DFT results

Calculations on FeSi (F-43m) with PET-OMat-S (machine-learned potential) yield a volume of 17 Å^3/atom.
With PET-OMat-S (machine-learned potential), we obtain for InAlN2 (P3m1) (-3% uniaxial strain along [0001]) a volume of 13 Å^3/atom.
Calculations on LuAuGe (P63mc) with PET-OMat-S (machine-learned potential) yield a volume of 20 Å^3/atom. Experiment gives LuAuGe (P63mc) a volume of 19.68 Å³/atom (diffraction).
Calculations on brannerite-type V2ZnO6 (-1.2% uniaxial strain along [010]) with PET-OMAD-S (machine-learned potential) yield a volume of 11 Å^3/atom. Experiment gives unstrained V2ZnO6 (C2) a volume of 11.07 Å³/atom (diffraction).
Calculations on Si6Ge3CSn2 (Cm) (-0.75% biaxial strain in the (001) plane) with r2SCAN yield a volume of 21 Å^3/atom.
Calculations on Ti2LaSbO6 (Cm) with SevenNet-l3i5 (machine-learned potential) yield a volume of 13 Å^3/atom.
With PBEsol, we obtain for Ru2MnPt3Ni2 (Cmmm) a volume of 13 Å^3/atom.
Calculations on Ga2SrSe4 (Cccm) with CHGNet 0.3.0 (machine-learned potential) yield a volume of 28 Å^3/atom.